First-principles data

Calculations on orthorhombic AgTaWO6 in No. 46 with r2SCAN+rVV10 yield a ρ_calc of 6.86 g/cm3, a formation energy ΔEcp relative to the most competing phases of 63 meV atom⁻¹ and a cohesion energy of 6.35 eV/atom.
Calculations on K2NiF4-type Ba2SnO4 with r2SCANh yield a calculated minimum vertical gap between the valence and conduction bands of 4.72 eV, a ρ_calc of 6.65 g/cm3 and a formation energy ΔEcp relative to the most competing phases of -30 meV atom⁻¹. Experiment gives Ba2SnO4 (I4/mmm) a density of 6.4 g/cm³ (nanostructure, experimental, nanocrystalline powder, hydrostatic in toluene).
With r2SCAN, we obtain for tetragonal Ag2HgGeTe4 in No. 82 (remark: without spin-orbit coupling) a calculated electronic band gap of 0.09 eV.
Calculations on the (001) surface of Ag2HgSiS4 in I-42m with r2SCAN yield a VBM depth below vacuum of 5.19 eV.
Calculations on tetragonal Ca2ZrF8 in No. 114 with HSE06 yield a calculated electronic band gap of 8.96 eV.
With a fit to the RPA's screening (on r2SCAN's bands), we obtain for Ag2Ga2TeS3 in C2 an inverse screening length μ of 1.24 Å⁻¹.
Calculations on the rhombohedral BiSc3Te2 (01-12) surface in No. 166 with r2SCAN yield a surface energy σ of 0.61 J m⁻².
Calculations on Ta12WO33 in C2 with r2SCAN+rVV10 yield a ρ_calc of 7.58 g/cm3, a formation energy ΔEcp relative to the most competing phases of 12 meV atom⁻¹ and a cohesion energy of 7.45 eV/atom.
Calculations on B31 RhSi with r2SCAN, at 300 K with vibrations yield a V(300 K) from r2SCAN with phonon contributions of 13.79 Å³/atom. Measurements on RhSi (P21/c) find a volume of 13.04 Å³/atom (diffraction).
With r2SCAN, for the best-conducting or the mean polarisation, we obtain for rhombohedral Zr4CN3 in No. 166 (remark: above a zero of ε1 at 2.61 eV that is too damped to count) a lowest plasmon energy ħω_p (highest-conductivity or averaged polarization) of 15.23 eV.
With r2SCAN, for one domain at 0 K, we obtain for orthorhombic MgGa2SnN4 in No. 31 an unsigned longitudinal piezoelectric modulus d in the c direction of 5.1 pC/N.
Calculations on rhombohedral Nb5Al2C3 in No. 166 with PBEsol yield a B0 of 202 GPa.
With r2SCAN+rVV10, for the best-conducting or the mean polarisation, we obtain for Nd2RuAl3 in P63/mmc (remark: above a zero of ε1 at 0.38 eV that is too damped to count) a lowest plasmon energy ħω_p (highest-conductivity or averaged polarization) of 14.38 eV.
With r2SCAN+D4, we obtain for trigonal As2Te in No. 164 a heat of formation of 0.05 eV/atom.
With PBEsol, we obtain for the orthorhombic Nb4Cr2Si5 (110) surface in No. 72 (no spin) a surface energy σ of 1.91 J m⁻².
With r2SCAN's bands fitted to HSE06's (with spin-orbit coupling), we obtain for cubic Na3TeF in No. 221 an input bandgap (HSE06+SOC) of 3.24 eV.
With r2SCAN+rVV10, we obtain for the hexagonal SrGaSn (10-12) surface in No. 194 a surface energy σ of 0.92 J m⁻².
Calculations on rhombohedral Ti3PtN in No. 167 with r2SCAN yield a ρ_calc of 8.60 g/cm3, a formation energy ΔEcp relative to the most competing phases of -46 meV atom⁻¹, a cohesion energy of 6.26 eV/atom and a total density of states (TDOS) at EF of 0.54 per eV per atom.
With HSE06, we obtain for orthorhombic Bi3InO7 in No. 20 a calculated minimum vertical gap between the valence and conduction bands of 0.53 eV.
With r2SCAN+rVV10, we obtain for monoclinic BaB2S4 in No. 9 a cell volume per atom of 21.0 Å³/atom. In the lab, it shows a volume of 20.99 Å³/atom (diffraction).
With r2SCAN, we obtain for cubic BiNi2O4 in No. 227 a calculated electronic band gap of 0.00 eV.
With r2SCAN, we obtain for orthorhombic SrRuSi2 in No. 63 a net magnetization of 0.00 Bohr magnetons per atom.
With r2SCAN, we obtain for tetragonal Li2CN2 in No. 139 a highest Γ-point phonon frequency without LO–TO splitting of 2058 cm-1, a Raman shift of the strongest line from 700 to 1400 cm⁻¹ of 1317 cm-1, a differential Raman cross-section per unit volume of the most intense peak between 700 and 1400 cm⁻¹ of 126.0 10⁻⁹ per cm and steradian, an area of the most intense Raman band in the 700–1400 cm⁻¹ range as a percentage of the full-spectrum area of 58 % and a total Raman efficiency S_tot in the 700–1400 cm⁻¹ window without LO lines of 126.0 10⁻⁹ per cm and steradian. When it is measured, the highest zone-centre phonon is 2035 cm⁻¹ (powder, diffuse-reflectance FTIR).
With r2SCAN, we obtain for ψ-Au3In2 a current spin polarisation (positive for majority spin) of 0.00 %, a lowest Drude plasma frequency in any crystal direction of 6.25 eV, a maximum plasma frequency over all directions of 7.17 eV, a ρλ figure of merit of 12.8 10⁻¹⁶ Ω m², a ρλ along the best axis of 11.8 10⁻¹⁶ Ω m² and a product of bulk resistivity and mean free path along the least favourable axis of 15.2 10⁻¹⁶ Ω m².